Simulation summary

## Pb₃GeTe₈ [No. 89]
PET-MAD-S 1.6 (machine-learned potential) results
cell volume per atom: 32.3 Å3/atom

## ordered Zn₀.₂₅Hg₀.₇₅Se₀.₂₅Te₀.₇₅ [No. 160]
PBEsol results
cell volume per atom: 31.4 Å3/atom

## ordered In₀.₅Ga₀.₅P₀.₅As₀.₅ [No. 160]
LDA results
cell volume per atom: 23.6 Å3/atom

## rocksalt LaO [No. 225], -1.5% equibiaxial strain in (001)
TM results
cell volume per atom: 16.5 Å3/atom

## SnCu₂BeSe₃S [No. 1]
r2SCAN results
cell volume per atom: 20.7 Å3/atom

## ordered GeS₀.₇₅Te₀.₂₅ [No. 160]
LDA results
cell volume per atom: 23.2 Å3/atom

## coloradoite (HgTe)
WC results
cell volume per atom: 34.8 Å3/atom
measured: volume 34.01 Å³/atom (diffraction)

## Sn₄MgSe₅ [No. 166]
PET-OMat-S (machine-learned potential) results
cell volume per atom: 26.5 Å3/atom

## ZnHf₂N [No. 194], under 4.5 GPa pressure
LDA results
cell volume per atom: 14.5 Å3/atom

## ZrS₃ [No. 11], uniaxial strain ∥ [010]: +1.5%
HSE06+D3(BJ) results
cell volume per atom: 19.9 Å3/atom

## OsNbLiSi [No. 216]
HSE03 results
cell volume per atom: 13.7 Å3/atom

## MnHfBa₂O₆ [No. 225]
r2SCAN results
remark: not the ground state
cell volume per atom: 13.0 Å3/atom

## Al₅In₂As₆P [No. 160]
PBEsol results
cell volume per atom: 23.9 Å3/atom

## Sc2InN3 [C2/m]
r2SCAN results
cell volume per atom: 11.8 Å3/atom

## ferroelectric NbLiO₃ [No. 161]
PET-OMat-S (machine-learned potential) results
cell volume per atom: 11.1 Å3/atom
measured: volume 10.61 Å³/atom (293 K, diffraction)

## Ta₂SrO₆ [No. 12]
PBEsol results
cell volume per atom: 14.6 Å3/atom
measured: Ta2SrO6 (Pnma): volume 13.12 Å³/atom (diffraction)